Calculated properties

lacunar spinel AlV$_{4}$S$_{8}$ in F$\bar{4}$3m, cubic was studied in optB88-vdW, where its cell length a equals 9.706 Å. When it is measured, a = 9.688 Å (single crystal, single-crystal X-ray diffraction). Within PBE, Nd3Ga3Ge2O10S3 in P-62c is found to have a cell length a of 10.174 Å and a unit-cell edge length c of 7.414 Å. As measured, Nd3Ga3Ge2O10S3 (P-62c) has a = 10.016, c = 7.337 Å (hexagonal, single crystal). Within r2SCAN, La$_{3}$Ni in Pnma, orthorhombic is found to have a cell length a of 7.121 Å, a b-axis lattice constant of 10.279 Å and a unit-cell edge length c of 6.694 Å. SrGa$_{2}$S$_{4}$ in Fddd, orthorhombic was studied in revTPSS, where its cell length a equals 12.250 Å, its b-axis lattice constant equals 20.536 Å and its unit-cell edge length c equals 21.036 Å. In experiments on it, a = 12.222, b = 20.501, c = 20.843 Å (orthorhombic layered, single crystal, 293 K, Fddd setting, single-crystal XRD, on the paper's own axes).